Simulation summary

Sc4As3S [Cmmm, orthorhombic] by PBEsol → V/N 19.1 Å^3/atom
NiCo3Si8 [Cmmm] by PET-OMAD-S (machine-learned potential) → V/N 12.6 Å^3/atom
AlBiPAs [Pmm2, orthorhombic] by MACE-MPA-0 (machine-learned potential) → V/N 27.4 Å^3/atom
ScCuMg2S4 [Amm2, orthorhombic] by PET-OMAD-S (machine-learned potential) → V/N 21.5 Å^3/atom
AuMgSb [F-43m, cubic] by PET-OMAD-S (machine-learned potential) → V/N 22.4 Å^3/atom
LaSbS [P4/nmm, tetragonal] by PET-MAD-S 1.6 (machine-learned potential) → V/N 26.7 Å^3/atom
YGeTaO6 [P312, trigonal] by r2SCAN → V/N 12.2 Å^3/atom
Co2Zr8N [C2/m, monoclinic], uniaxial [010] strain of -1.2% by SevenNet-0 (machine-learned potential) → V/N 18.9 Å^3/atom
FeNb2S6 [Cm], +0.8% uniaxial strain along [010] by HSE06+D3 → V/N 18.2 Å^3/atom
NpSbTe [P4/nmm, tetragonal] by PBEsol → V/N 26.5 Å^3/atom
AlCu5Pt [R3m, rhombohedral] by r2SCAN → V/N 12.7 Å^3/atom
Nb2CoIr [Pmn21], -4.5% biaxial strain in the (010) plane by PET-MAD-S 1.6 (machine-learned potential) (remark: doubtful: it relaxed to a cell whose proportions differ from the given one's by over 8%) → V/N 15.5 Å^3/atom
Sb2Se3 [P-3m1] by HSE06+D3(BJ) → V/N 25.9 Å^3/atom [expt.: Sb2Se3 (Pnma): volume 27.09 Å³/atom (diffraction)]
Ti2Au2AlTl [P-4m2] by HSEsol+SOC → V/N 19.2 Å^3/atom
AgFeO4 [I-4, tetragonal], +0.8% biaxial strain parallel to (100) by MACE-MPA-0 (machine-learned potential) → V/N 16.2 Å^3/atom
Cr6Ni3Pt [Amm2], at 8 GPa by r2SCAN → V/N 11.1 Å^3/atom